Within HSE06, the point defect Ti(Hf) in HfCuAl₂ [P4/mmm] (substituted fraction x = 1/8) is found to have a density of states within about 0.4 eV of the Fermi energy of 0.291 states/eV per atom.

ordered Cs₁.₅Na₁.₅As [R-3m] was studied in r2SCAN-L, where its electron effective mass equals 0.17 m₀.

La₂SnGe₂ [P4/mbm] was studied in PET-MAD-S 1.6 (machine-learned potential), where its G_Hill equals 29.08 GPa, its modulus of elasticity (Hill average) equals 74.26 GPa, its C11 equals 75.08 GPa, its C12 equals 40.42 GPa, its C13 equals 38.93 GPa and its C33 equals 122.1 GPa.

Within HSE06, the point defect Si(N) in rhombohedral boron nitride (substituted fraction x = 1/32) is found to have a calculated widest gap in the density of states around E_F of 1.890 eV, a calculated HOMO-LUMO gap of 1.765 eV, a net μ_spin per cell of 1 Bohr magnetons and a maximum local spin moment of 0.192 Bohr magnetons. Experiment gives undoped BN (3-layer polytype, R3m) an optical gap of 5.95 eV (8 K, micro-photoluminescence).